Computed values

Within PBEsol, layered LiRhO₂ is found to have a cell volume per atom of 9.3 Å³/atom.
Within PBEsol, KCoMnAs₂ [I4̄m2, tetragonal] is found to have a cell volume per atom of 19.4 Å³/atom.
Experiment gives YPt3 (Pm-3m) a volume of 16.84 Å³/atom (diffraction). Within r2SCAN+SOC, L12 YPt₃ [Pm3̄m, cubic] is found to have a cell volume per atom of 17.2 Å³/atom.
Within PBEsol, Si₅CGe₄ [Imm2, orthorhombic] (+1% biaxial strain parallel to (001)) is found to have a cell volume per atom of 18.7 Å³/atom.
Within PBEsol, Mg₃MnO₄ [Pm3̄m, cubic] (-2% biaxial strain parallel to (001)) is found to have a cell volume per atom of 9.5 Å³/atom.
Within PBE, MgZnAl₄O₈ [F4̄3m, cubic] is found to have a cell volume per atom of 9.8 Å³/atom.
As measured, YVO3 (Pnma) has a volume of 11.14 Å³/atom (diffraction). YVO₃ [Pm3̄m, cubic] was studied in PBEsol, where its cell volume per atom equals 10.7 Å³/atom.
Measurements on GaAs (F-43m) find a volume of 22.59 Å³/atom (diffraction). wurtzite GaAs [P63mc] was studied in PBEsol, where its cell volume per atom equals 22.7 Å³/atom.
Within PBEsol, MnFeAl₂Sn₂ [P4̄m2, tetragonal] is found to have a cell volume per atom of 16.6 Å³/atom.
Measurements on unstrained BAs (F-43m) find a volume of 13.63 Å³/atom (diffraction). Within GFN1-xTB (tight binding), w-BAs (+1.2% biaxial strain parallel to (0001)) is found to have a cell volume per atom of 13.4 Å³/atom.
Within r2SCAN, LuScTa₂O₈ [P2, monoclinic] is found to have a cell volume per atom of 12.1 Å³/atom.
Within PET-OMat-S (machine-learned potential), VMoTe4 [P2/m] is found to have a cell volume per atom of 27.5 Å³/atom.
YAg₄In [F4̄3m, cubic] (-1% biaxial strain parallel to (001)) was studied in PET-MAD-S 1.6 (machine-learned potential), where its cell volume per atom equals 19.9 Å³/atom.
WMoS3Se [P3m1] (-0.75% biaxial strain in the (0001) plane) was studied in PET-OMAD-S+D3(BJ) (machine-learned potential), where its cell volume per atom equals 16.7 Å³/atom.
Within LDA, In₃GaSe₃S [P3m1, trigonal] (+3% biaxial strain parallel to (0001)) is found to have a cell volume per atom of 27.1 Å³/atom.
PbMgSSe [P3m1] was studied in PBE, where its cell volume per atom equals 31.3 Å³/atom.